| Formula | Space group | Case | Theory | Remark | Result | measured |
|---|---|---|---|---|---|---|
| CuInGa4O8 | F-43m | neutral O vacancy (next to 3 Ga and 1 In), 28-atom cell | r2SCAN+rVV10 | - | DOS within ~0.4 eV of EF 0.364 states/eV per atom; net magnetic moment of the simulation cell (spin only) 0.000 μB; maximum local spin moment 0.000 μB | - |
| (11-20)-oriented ordered Ga0.75Al0.25N surface | R3m | d_slab = 7.9 Å | HSE06 | - | calculated VBM–CBM gap 2.91 eV | Ga0.75Al0.25N (alloy): optical gap = 4.2 eV (film, nanostructure, 10 K, approximate absorption edge, waveguide layer in GaN quantum dot heterostructure, photoluminescence excitation) |
| ordered Mg0.2Cd0.8S0.6Se0.4 | P1 | V_Cd^{0} defect (site 3 of 4), cell size N_atoms = 30 | GGA-PBEsol | doubtful: the moment doesn't fit the electron count, so bands are partly filled on this k-mesh | calculated maximum gap around the Fermi energy 1.063 eV; calculated energy of the lowest unoccupied state relative to the highest occupied state 0.000 eV | - |
| Sr2Sn2Bi | Cmmm | (110) surface, 13.1 Å film | HSE06 | doubtful: it includes the strain energy of another functional's geometry | surface energy 0.53 J/m2 | - |
| Pb2Cl5F | I4mm | - | GGA-PBEsol | - | conduction-band effective mass 0.35 m₀ | - |
| Pd2Ca3 | P4/mbm | N_i^{0} defect, cell size N_atoms = 30 | MS0 | - | DOS within ~0.4 eV of EF 0.381 states/eV per atom | - |
| HfCoAl | P-62m | (10-10) surface, 17.7 Å film | SCAN+rVV10 | doubtful: it includes the strain energy of another functional's geometry | surface energy 2.58 J/m2 | - |
| double perovskite ReLa2LiO6 | - | Li_La^{0} defect, cell size N_atoms = 40 | GGA-PBEsol | - | DOS within ~0.4 eV of EF 0.408 states/eV per atom; DOS spin polarization near EF 65.27 %; net magnetic moment of the simulation cell (spin only) 5.999 μB; maximum local spin moment 0.793 μB | - |
| GaIn5P3As3 | Pmm2 | - | HISS | - | calculated maximum gap around the Fermi energy 1.345 eV; calculated energy of the lowest unoccupied state relative to the highest occupied state 1.345 eV | - |
| fergusonite LaNbO4 | C2/c | Lu substituting for La, 1 in 4 | GGA-PBEsol | - | mean distance between the dopant and its 8 nearest neighbours 2.349 Å | - |
| SrGe2I6 | - | neutral I vacancy (next to 1 Ge and 2 Sr) in a sheet, 27-atom cell, from the pure elements | GGA-PBEsol | - | energy of formation 2.93 eV | - |
| PtCo2Cu2Al5 | C2/m | - | r²SCAN | - | DOS within ~0.4 eV of EF 0.399 states/eV per atom | - |
| Al2Sc6PO11 | P1 | far configuration | HSE06 | doubtful: the reference from which the result counts may be unsound | energy of the pair relative to the two isolated defects -0.102 eV | - |
| BaSnF6 | Fm-3m | neutral Ba vacancy, 32-atom cell | GGA-PBEsol | - | net magnetic moment of the simulation cell (spin only) 2 μB; maximum local spin moment 0.229 μB | - |
| Pd2Te3 | R-3c | I_Te defect, on 1 of 18 sublattice sites | optB88-vdW | doubtful: it includes the strain energy of another functional's geometry | substitutional energy -0.18 eV | - |
| (10-10)-oriented Bi2GaHf6 surface | P-62m | d_slab = 6.6 Å | SevenNet-l3i5 (machine-learned potential) | - | surface energy 0.83 J/m2 | - |
| (110)-oriented CaLi2Br4 surface | C2/m | d_slab = 12.1 Å | r2SCAN+D3(BJ) | - | IP 7.31 eV | - |
| ordered Mg0.5Hg0.5PbP2 | I-4 | - | r²SCAN | - | single-crystal elastic constant C44 35.15 GPa; ν_VRH 0.301; longitudinal acoustic velocity (polycrystalline average) 3.885 km/s; transverse elastic wave velocity in the polycrystal 2.072 km/s; Debye temperature ΘD from the average sound velocity 230.5 K | - |
| Mg8Ag2In | Imm2 | (010) surface, 14.2 Å film | r2SCAN+D3(BJ) | - | E_vac − EF 3.68 eV | - |
| (010)-oriented ordered W0.5Mo0.5Ge0.5Si1.5 surface | Cmcm | d_slab = 11.9 Å | HISS | - | DOS within ~0.2 eV of EF 0.159 states/eV per atom | - |
| Ta2O5 | Pbam | - | MACE-MPA-0 (machine-learned potential) | - | E_form -2.96 eV per atom | Ta2O5 (phase not stated): formation enthalpy = -2100 kJ/mol (298 K) |
| In4Ag2PdLa | R-3m | - | MACE-MPA-0 (machine-learned potential) | - | single-crystal elastic constant C44 15.87 GPa; ν_VRH 0.380; longitudinal acoustic velocity (polycrystalline average) 3.152 km/s; transverse elastic wave velocity in the polycrystal 1.388 km/s; Debye temperature ΘD from the average sound velocity 164.0 K | - |
| L12 Cu3Au | Pm-3m | Ga_Cu defect, on 1 of 24 sublattice sites | r²SCAN | doubtful | DOS within ~0.4 eV of EF 0.289 states/eV per atom | - |
| ST12 Ge | - | Ag_Ge defect (site 1 of 2), on 1 of 48 sublattice sites | r²SCAN | - | length of lattice vector a 5.969 Å; c-axis lattice parameter 7.103 Å; mean distance between the dopant and its 4 nearest neighbours 2.561 Å; change in cell volume per atom 0.518 % | - |
| (100)-oriented IrTiSc surface | Pnma | d_slab = 9.7 Å | HSE06 | - | E_vac − EF 2.92 eV | - |
| Ti8Ta6Al | R-3 | (0001) surface, 11.2 Å film | r2SCAN+SOC | doubtful: it includes the strain energy of another functional's geometry | surface energy 2.11 J/m2 | - |
| ZnCaAsCl | R-3m | free-standing 2D crystal, 1-layer-thick film | optB86b-vdW | - | hole conductivity effective mass (directional harmonic mean) 0.210 m₀ | - |
| (100)-oriented AgKSe surface | P4/nmm | d_slab = 17.8 Å | GGA-PBEsol | - | CBM depth below vacuum 3.12 eV | - |
| CaYAl2Si2 | C2/m | - | r2SCAN+SOC | - | average volume per atom 21.2 Å³ per atom | - |
| Sn2S3 | P2_1/m | free-standing 2D crystal, 1-layer-thick film | HSE06 | - | calculated VBM–CBM gap 1.72 eV | bulk Sn2S3 (Pnma): band gap = 1.14 eV (powder, optical measurement) |
| VO | R-3m | - | r²SCAN | - | DOS within ~0.2 eV of EF 0.669 states/eV per atom; mean magnitude of the group velocity on the Fermi surface 4.688 10⁵ m/s | - |
| Ca2SiS4 | Fddd | (001) surface, 11.2 Å film | GW (G0W0@PBEsol) | - | calculated minimum direct band gap 4.820 eV | - |